Computed values

## SnGe7 [P-4m2]
GFN1-xTB (tight binding) results
remark: without LO-TO splitting
top zone-centre optical mode: 231 cm⁻¹
measured: Ge0.875Sn0.125 (alloy, diamond cubic, biaxially strained, Fd-3m): highest zone-centre phonon 295 cm⁻¹ (film, 125 K, Raman spectroscopy)

## Cu2CaSiS4 [I-42m], [100] axis strained uniaxially by +0.8%
GGA-PBEsol results
lowest optical phonon frequency at Γ (imaginary shown as negative): 57.61 cm⁻¹
ε_∞ (isotropic average): 7.087
long-wavelength index of refraction (isotropic average): 2.662

## NbB2 [P63/mmc]
WC results
remark: doubtful: it includes the strain energy of another functional's geometry
ΔH_f: -0.73 eV per atom
measured: NbB2 (P6/mmm): formation enthalpy -60 kcal/mol (298 K)

## ordered Zr0.75Ti0.25Si [Pm]
r²SCAN results
atomic volume: 17.0 A^3/atom

## Sb2Ga2AlN5 [R3m]
PET-OMat-S (machine-learned potential) results
remark: without LO-TO splitting
top zone-centre optical mode: 655 cm⁻¹

## Sr3As2 [P-3m1]
GGA-PBEsol results
ΔH_f: -1.11 eV per atom
measured: Sr3As2 (phase not stated): formation enthalpy -147.3 kcal/mol (298 K)

## ordered Zn0.5Hg0.5Se0.5Te0.5 [P3m1], +1.5% equibiaxial strain in (001)
B1WC results
calculated minimum vertical band gap: 0.281 eV

## BaAu2O4 [I41/a]
GGA-PBEsol results
remark: without LO-TO splitting
top zone-centre optical mode: 619 cm⁻¹

## ZnAlAsSe [R3m]
HSE results
lattice parameter along the a axis: 4.022 Å
lattice parameter c: 19.71 Å
theoretical density: 4.443 g cm⁻³
average nearest-neighbor distance: 2.442 Å
avg. distance from As to its 4 NNs: 2.446 Å

## TaNb2Mn3Co3Ga3 [Imm2]
HSE results
TaMnCoGa–NbMnCoGa mixing energy (F-43m endmembers as reference): -0.096 meV per atom

## InGa2AlAs4 [Amm2]
GGA-PBEsol results
calculated band-gap energy: 0.31 eV

## TiMoN [Pmn21]
GGA-PBEsol results
bulk modulus B: 270 GPa

## chalcopyrite MgSiAs2, -3% equibiaxial strain in (110)
GGA-PBEsol results
lowest optical phonon frequency at Γ (imaginary shown as negative): 62.63 cm⁻¹
mean κ_lat (T = 300 K): 7.263 W/m-K
κ_lat ⊥ c at 300 K: 7.660 W/m-K
lattice thermal conductivity in the c direction at 300 K: 6.470 W/m-K
average κ_L at 300 K (isotopically pure): 7.334 W/m-K

## MnBeZn2O4 [I-42m], -2.4% uniaxial strain along [110]
HSE results
net magnetic moment μ: 0.62 μB per atom

## Ru2SrO6 [P-31m]
OFR2 results
ΔH_f: -1.56 eV per atom

## yuanjiangite (SnAu), [11-20] axis strained uniaxially by +0.5%
PET-OMat-S (machine-learned potential) results
remark: without LO-TO splitting
top zone-centre optical mode: 154 cm⁻¹

## SnPb2MgTe4 [P2/m]
GGA-PBEsol results
remark: without LO-TO splitting
top zone-centre optical mode: 166 cm⁻¹

## PtTi3 [Pm-3n], +2% equibiaxial strain in (111)
LDA results
remark: without LO-TO splitting
top zone-centre optical mode: 315 cm⁻¹

## GaBr2I [C2/m], 1 GPa
HSE06+D3 results
largest Br–ligand distance in the first coordination shell: 2.459 Å
ΔV/V_0: -13.45 %

## AuInTe2 [I-42d]
optB88-vdW results
ΔH_f: -0.07 eV per atom

## AlMn [Pm-3m]
HSE results
DOS near E_F (about ±0.2 eV): 0.315 states/eV per atom
DOS spin polarization near E_F: -56.25 %
maximum spin magnetic moment on a single atom: 3.909 μ_B
measured: AlMn (τ, P4/mmm): ordered moment 1.94 μB (for Mn)

## ordered Sc0.25Al0.75N [Amm2], [010] axis strained uniaxially by -0.8%
r²SCAN results
strain energy: 0.561 meV per atom
applied uniaxial stress (σ > 0 for tension): -1.878 GPa

## TiZrHfTe3S3 [P1]
r2SCAN+rVV10 results
DOS near E_F (about ±0.4 eV): 0.211 states/eV per atom

## pyrite-type CdO2, -2.4% equibiaxial strain in (110)
PET-OMAD-S (machine-learned potential) results
atomic volume: 12.2 A^3/atom